Crystal; Symmetry; System; Method; Remark; Result; measured
C₄TaTi₂W; Pmm2, No. 25; -; PET-OMat-S (machine-learned potential); -; bulk modulus B 254 GPa; -
Lu₃NbO₇; Cmcm, No. 63; -; r2SCAN; without LO-TO splitting; maximum zone-center phonon frequency (no LO-TO splitting) 926 cm^-1; -
TaTi₂W₃; P3m1, No. 156; -; MACE-MPA-0 (machine-learned potential); -; "C44 85.20 GPa; VRH Poisson's ratio 0.344; longitudinal sound speed in the polycrystalline material 4.780 km s⁻¹; speed of sound (shear waves, polycrystal) 2.333 km s⁻¹; elastic-constant Debye temperature TD 306.5 K"; -
AlCu₂Nb; P4mm, No. 99; -; MACE-MPA-0 (machine-learned potential); without LO-TO splitting; maximum zone-center phonon frequency (no LO-TO splitting) 310 cm^-1; -
AsLiSn; R-3m, No. 166; under biaxial strain of -3% in the (10-10) plane, other dimensions fixed; SOGGA; -; computed bandgap energy 0.00 eV; -
ordered Cd₀.₂₅Zn₀.₇₅S₀.₅Te₀.₅; R3m, No. 160; -; HSE06; -; computed lowest direct bandgap 0.713 eV; -
ordered LiMg₀.₅Zn₀.₅N; R3m, No. 160; +1.5% [11-20]/[1-100] shear strain; DSH; -; computed lowest direct bandgap 3.125 eV; -
ZrSn2S3Se3; P3m1; -; DD-r2SCANH; -; computed bandgap energy 1.45 eV; -
MoSe₃TeZr; P3m1, No. 156; -; OFR2; -; DOS near EF (about ±0.2 eV) 0.259 states/eV per atom; -
Al₂O₄Sr; C2, No. 5; +1.5% (010) biaxial strain; HSE06; -; computed lowest direct bandgap 5.953 eV; unstrained Al2O4Sr (P21): optical gap 6.5 eV (onset of fundamental absorption in VUV spectra)
Ga2SeTe2; Imm2; at 8 GPa; LDA; doubtful: the gap is so narrow that the bands may be crossed or inverted; computed bandgap energy 0.05 eV; Ga2SeTe2 (defect zincblende with ordered vacancy planes, F-43m) at ambient pressure: band gap 1.22 eV (optical transmission and reflectance)
CaB2Se4; Cccm; -; r2SCAN; -; computed bandgap energy 1.74 eV; -
ordered Mg₀.₂₅Cd₀.₇₅S₀.₅Se₀.₅; R-3m, No. 166; -; PET-OMAD-S (machine-learned potential); -; formation enthalpy -0.72 eV per atom; -
Ba3Sr3As2PBr3; Cm; -; r2SCAN; -; volume 35.6 Å^3/atom; -
AsCaMg₂N; P4/mmm, No. 123; -; PBEsol; -; formation enthalpy -0.91 eV per atom; -
Hg₂MgMn₂Te₅; Imm2, No. 44; -; r2SCAN; not the ground state; net magnetic moment μ 1.00 μ_B/atom; -